First-principles data

r2SCAN meta-GGA run on tetragonal Li₃Pd₂H₂ (space group I4/mmm, tetragonal), (001)-oriented surface finished: surface energy = 0.34 J/m²
Our DFT code (PBE-D3) run on SiH₃(N(C(C)(C)C)C(C)(C)C) at 200 °C finished: saddle energy on oxide = 0.01 eV, reaction energy on oxide = -0.95 eV
r2SCAN meta-GGA run on triclinic PbLaSnF₇ (space group P1, triclinic), non-spin-polarized finished: volume = 16.4 Å³ per atom
r2SCAN meta-GGA run on rhombohedral Na₄Sn₂Si₃O₁₂ (space group R-3c, rhombohedral) finished: energy of formation = -2.44 eV per atom
DFT (PBE) run on AlB2-type zirconium diboride, (10-12)-oriented surface finished: surface energy = 3.38 J/m²
r2SCAN+rVV10 run on orthorhombic beryllium hydroxide (space group Cmc2₁, orthorhombic) finished: energy of formation = -1.79 eV per atom [observed: Be(OH)2 (P212121): formation enthalpy = -904 kJ/mol, or -1.87 eV/atom (298 K)]
the study of a defect (r2SCAN, against HSE06's band edges, with one trapped carrier's self-interaction removed) run on hexagonal Y₆Ag₄Hg₃O₁₄ (space group P6₃/m, hexagonal), calcium substituting for yttrium (Ca_Y) finished: defect's formation energy in mid-gap, under the growth that favours it = 0.25 eV
vdW-DF-cx run on tetragonal barium hydride chloride (space group P4/nmm, tetragonal) finished: density = 4.29 g/cm³, energy above competing phases = -41 meV/atom [observed: density = 4.15 g/cm³ (PbFCl type)]
r2SCAN+rVV10 run on monoclinic WSiO₅ (space group Cc, monoclinic) finished: density = 5.62 g/cm³, energy above competing phases = 43 meV/atom, cohesive energy = 6.52 eV/atom
DFT (PBEsol) run on TiTcAl2 (space group P4/mmm) finished: density = 5.65 g/cm³, states at Fermi level = 0.68 per eV per atom
r2SCAN meta-GGA run on GaN: the GaN(10−10) surface with 1 Mg and 1 O added, structure db3e25 finished: energy from the start = -1.39 eV
r2SCAN meta-GGA run on orthorhombic Mo₅P₄S (space group Amm2, orthorhombic) finished: volume = 14.4 Å³ per atom
DD-r2SCANH with spin-orbit coupling run on orthorhombic PbHfSi₂O₈ (space group Pmma, orthorhombic) finished: excess of the least direct gap over the band gap by DD-r2SCANH = 0.00 eV
r2SCAN+rVV10 run on NiPdO4 (space group P2/m) finished: volume = 10.6 Å³ per atom
r2SCAN meta-GGA run on rhombohedral Pt₄SiP₇ (space group R3, rhombohedral) finished: volume = 15.8 Å³ per atom
VASP (LDA) run on thallium ejected from its lattice site in InP under an applied strain of −0.2% finished: least electron energy that displaces = 605 keV, energy of the Frenkel pair = 4.82 eV, barrier against return = 0.364 eV, pair's relaxation volume = -9.98 Å³
DFT (PBE) run on cubic dicobalt phosphide (space group Fm-3m, cubic) finished: volume = 11.4 Å³ per atom [observed: Co2P (Pnma): volume = 10.92 Å³/atom (diffraction)]
DFT (PBE) run on gamma-Nb4N3 (space group I4/mmm), (100) surface finished: surface energy = 1.57 J/m²
r2SCAN meta-GGA run on rhombohedral CoNi₂Cu₂ (space group R-3m, rhombohedral) finished: calculated band gap = 0.00 eV
VASP (PBEsol) run on Be-doped BAs (10^18.78 cm⁻³) grown at 900 °C with an anion share of 0.2 (remark: in holes, at the solubility limit) finished: log10 of the doping limit per cm³ = 19.87
DFT (PBE) run on rhombohedral BaCu₂Ga (space group R-3m, rhombohedral), (0001)-oriented surface, another termination finished: surface energy = 0.68 J/m²
VASP (PBEsol with hybrid band edges) run on CuI alloyed with 30% CuBr, co-doped with 10^15.1 cm⁻³ Li and 10^15 cm⁻³ Cd and grown at 285 °C with an anion share of 1 finished: log10 of the holes per cm³ = 18.84, acceptor level = 0.176 eV, log10 of the compensating charge per cm³ = 17.87
r2SCAN meta-GGA run on tetragonal Ho₂MgNi₂ (space group P4/mbm, tetragonal) finished: volume = 19.6 Å³ per atom
r2SCAN meta-GGA run on rhombohedral HgMo₆S₈ (space group R-3, rhombohedral) finished: net moment = 0.00 μB per atom